Calculated properties

Compound; Symmetry; Method; Remark; Result; experimental value
rock-salt EuTe; Fm3̄m, no. 225; vdW-DF2; -; spin moment of Eu 6.89 μB; ordered moment = 6.94 μB (NaCl type, for Eu, extrapolated to 0 K)
monoclinic KBaB₅O₉; P2₁/c, no. 14; GGA-PBEsol; -; formation energy -2.62 eV per atom; -
rock-salt RbBr; Fm3̄m, no. 225; vdW-DF-cx; -; TO phonon at Γ 87.3 cm⁻¹; zone-centre TO phonon = 88 cm⁻¹ (infrared reflectivity oscillator fit)
cristobalite-type BPO₄; -; PBE+D3; -; static dielectric constant 5.0; -
trigonal CoBr₂; P3̄m1, no. 164; PBE+U; in its own antiferromagnetic order; net magnetic moment 0.00 μB per atom; -
monoclinic CrCl₃; -; BLYP; it relaxed far from the starting structure; volume 43.9 Å³ per atom; CrCl3 (P3212): volume = 22.60 Å³/atom (diffraction)
rhombohedral CsGeCl₃; -; r²SCAN-L; -; "lattice constant a 7.664 Å; lattice constant c 9.491 Å"; -
rhombohedral LaAlO₃; R3̄c, no. 167; r²SCAN+rVV10; -; cohesive energy 7.00 eV per atom; -
hexagonal YbAgGe; P6̄2m, no. 189; RPBE; -; volume 22.1 Å³ per atom; volume = 19.81 Å³/atom (diffraction)
pyrite-type MnSe₂; -; RPBE; -; volume 22.6 Å³ per atom; volume = 22.02 Å³/atom (diffraction)
monoclinic KSi₂P₃; C2/c, no. 15; B3LYP; -; computed band gap 2.25 eV; -
YbCl2; Pbca; GGA-PBEsol; -; "lattice constant a 6.558 Å; lattice constant b 12.802 Å; lattice constant c 6.813 Å"; a = 6.7, b = 13.18, c = 6.96 Å (diffraction, on the paper's own axes)